Computed values

According to DFT-r2SCAN, MgUHf2N4 in I4/mmm has a net magnetization of 0.00 Bohr magnetons per atom.

At the r2SCAN+U level, AgCoF3 perovskite shows an E_form of -1.85 eV/atom.

At the DFT-r2SCAN level, triclinic Sr2CoOsO6 in P-1 shows a mass per unit volume of 6.94 g/cm3, an energy relative to competing phases of 14 meV/atom and a cohesive energy per atom of 5.44 eV/atom.

According to DFT-HSE06, rhombohedral AgCr2S4 in R3m has a calculated band-gap energy of 0.00 eV.

At the r2SCAN+rVV10 level, orthorhombic TlCuTe in Pnma shows a shear modulus of 21 GPa and a Young's modulus of 56 GPa.

At the DFT-r2SCAN level, tetragonal CsAuI2 in I41/amd shows a mass per unit volume of 5.05 g/cm3, an energy relative to competing phases of 116 meV/atom and a cohesive energy per atom of 2.50 eV/atom.

According to DFT-r2SCAN, cubic LuAu2Sn in Fm-3m has a shear modulus of 15 GPa and a Young's modulus of 42 GPa.

At the r2SCAN+U level, Fe2V2O5(PO4)2 in C2 shows an E_form of -2.18 eV/atom.

At the Boltzmann equation in r2SCAN+rVV10 level, orthorhombic ZnCN2 in Fdd2 (temperature: 300) shows a lattice thermal conductivity (κ_xx + κ_yy + κ_zz)/3 at 300 K (r2SCAN, BTE) of 11.05 W/(m K).

At the DFT-r2SCAN level, LaCuO3 in R-3c shows a calculated band-gap energy of 0.45 eV.

According to DFT-r2SCAN, Zn3SnO2N2 in Pm has an average volume per atom of 12.8 Å^3/atom.

According to DFT-r2SCAN, NaLiCu2O4 in Cm has a calculated band-gap energy of 0.35 eV.

At the DFT-PBE level, rhombohedral KClF2 in R-3m shows a net magnetization of 0.00 Bohr magnetons per atom.

At the DFT-r2SCAN level, Mg2Zr2C in P-3m1 shows an average volume per atom of 19.9 Å^3/atom.

According to DFT-PBE, hexagonal Mn2Be3Si in P63/mmc has a mass per unit volume of 4.82 g/cm3, an energy relative to competing phases of 7 meV/atom, a cohesive energy per atom of 4.21 eV/atom and a DOS at the Fermi level of 0.39 per eV per atom.

According to DFT-r2SCAN, orthorhombic K2Se2S in Cmc21 has a mass per unit volume of 2.94 g/cm3, an energy relative to competing phases of 32 meV/atom and a cohesive energy per atom of 2.87 eV/atom.

According to r2SCAN+rVV10, orthorhombic Ba2ScAlTe5 in Cmc21 has an E_form of -1.52 eV/atom.

At the r2SCAN+rVV10 level, orthorhombic GaSeBr in Pnma shows an average volume per atom of 27.3 Å^3/atom.

At the DFT-r2SCAN level, cubic LaPd3S4 in Pm-3n shows a net magnetization of 0.00 Bohr magnetons per atom.

According to DFT-PBE, tetragonal Co2Pt5Sn in P4/mmm has a mass per unit volume of 16.54 g/cm3, an energy relative to competing phases of 34 meV/atom, a cohesive energy per atom of 5.31 eV/atom and a DOS at the Fermi level of 0.72 per eV per atom.

At the r2SCAN+U level, orthorhombic LiFeF4 in Pbcn shows an average volume per atom of 10.3 Å^3/atom.

According to r2SCAN+rVV10, rhombohedral In2CrAsTe3 in R3m has an exfoliation energy normalised by in-plane area of 26.4 meV Å⁻².

At the PBEsol+DMFT at 600 K, paramagnetic level, monoclinic Sr3CoO4 in C2/c (double counting: following, kelvin: 600) shows a PM-state E_gap (DMFT) of 2.8 eV, a largest long-lived local moment along one axis in paramagnetic DMFT of 2.9 Bohr magnetons and a largest equal-time local moment along one axis in DMFT of 2.90 Bohr magnetons.

At the DFT-r2SCAN level, TaMn2 in P63/mmc shows an E_form of -0.10 eV/atom. Experimentally, it has a formation enthalpy of -43.51 kJ/mol (C14 Laves, MgZn2-type, high-temperature direct synthesis calorimetry).